ordered Mg$_{0.5}$Cd$_{0.5}$Cl$_2$ in C2/m, #12
functional: MACE-MPA-0+D3(BJ) (machine-learned potential)
average volume per atom: 23 Å³/atom

Hg$_3$ZnS$_3$Se in Pm, #6
functional: PET-MAD-S 1.6 (machine-learned potential)
average volume per atom: 25 Å³/atom

HfZr$_3$C$_2$N$_2$ in Cmmm, #65
functional: PET-MAD-S 1.6 (machine-learned potential)
average volume per atom: 12 Å³/atom

W2CrMoO12 in Imm2
functional: PBEsol
average volume per atom: 14 Å³/atom

TaVC$_2$ in P4/mmm, #123
functional: PET-OMAD-S (machine-learned potential)
average volume per atom: 10 Å³/atom

Pb$_4$SnSe$_5$ in I4/mmm, #139
functional: PBE
average volume per atom: 30 Å³/atom

TaTe$_4$ in P4/mcc, #124
functional: r2SCAN
average volume per atom: 30 Å³/atom
measured: TaTe4 (P4cc): volume 28.89 Å³/atom (diffraction)

LiMg$_3$ in Fm-3m, #225
functional: PBEsol
remark: doubtful
average volume per atom: 21 Å³/atom

HfTiN2 in P2/m
functional: PBEsol
average volume per atom: 10 Å³/atom

Cd$_2$ZnSTe$_2$ in Cm, #8
functional: PET-OMAD-S (machine-learned potential)
average volume per atom: 29 Å³/atom

CdAlCrS$_4$ in Imma, #74
functional: r2SCAN+rVV10
average volume per atom: 19 Å³/atom

orthorhombic MoGe$_2$
functional: PBEsol
average volume per atom: 15 Å³/atom
measured: volume 15.65 Å³/atom (diffraction)

Ta$_5$Sb$_3$As in Cm, #8
functional: PET-OMAD-S (machine-learned potential)
average volume per atom: 20 Å³/atom

rock-salt HfC in Fm-3m, #225
functional: PBE
average volume per atom: 13 Å³/atom

Hf$_3$Zr$_2$TiN$_6$ in C2/m, #12
functional: PBEsol
average volume per atom: 11 Å³/atom

Ir4AlGa3 in Im-3m
functional: PET-OMAD-S (machine-learned potential)
average volume per atom: 14 Å³/atom

HfWO$_5$ in Pm, #6
functional: r2SCAN
average volume per atom: 14 Å³/atom

CoNi$_4$Al$_5$ in P4/mmm, #123
functional: SevenNet-0 (machine-learned potential)
average volume per atom: 12 Å³/atom

SrCaHfGeO$_6$ in F-43m, #216
functional: PBE
average volume per atom: 13 Å³/atom

VCo$_2$Ni in R-3m, #166
functional: r2SCAN
remark: doubtful
average volume per atom: 11 Å³/atom

α-Ga2O3 in R-3c
functional: PBE
average volume per atom: 10 Å³/atom
measured: Ga2O3 (C2/m): volume 10.44 Å³/atom (273 K, diffraction)

CoNi$_3$Si$_4$ in P2$_1$/m, #11
functional: MACE-MPA-0 (machine-learned potential)
average volume per atom: 12 Å³/atom

HfTaSe$_2$Te$_2$ in Pm, #6
functional: PBE+D3(BJ)
average volume per atom: 25 Å³/atom

AuTeI in P2$_1$/c, #14
functional: PET-OMat-S (machine-learned potential)
average volume per atom: 37 Å³/atom
measured: volume 32.36 Å³/atom (diffraction)

FeTa2O6 in P42/mnm
functional: PBEsol
average volume per atom: 11 Å³/atom
measured: volume 11.58 Å³/atom (diffraction)

HfSnGe$_4$Si$_2$O$_{16}$ in Cm, #8
functional: MACE-MPA-0 (machine-learned potential)
average volume per atom: 10 Å³/atom

CsAg$_2$Cl$_2$Br in P2$_1$/m, #11
functional: PBEsol
average volume per atom: 30 Å³/atom

ordered Si$_{0.5}$Ge$_{0.5}$O$_2$ in C222$_1$, #20
functional: SevenNet-0+D3(BJ) (machine-learned potential)
average volume per atom: 14 Å³/atom

CoSBr in Pmmn, #59
functional: rev-vdW-DF2
average volume per atom: 19 Å³/atom

scheelite LaNbO$_4$
functional: PET-OMAD-S (machine-learned potential)
average volume per atom: 14 Å³/atom
measured: LaNbO4 (C2/c): volume 13.85 Å³/atom (diffraction)

ordered Mg$_{0.5}$Zn$_{0.5}$O in P4/mmm, #123
functional: PBEsol
average volume per atom: 10 Å³/atom

Al3In in I4/mmm
functional: LDA
average volume per atom: 18 Å³/atom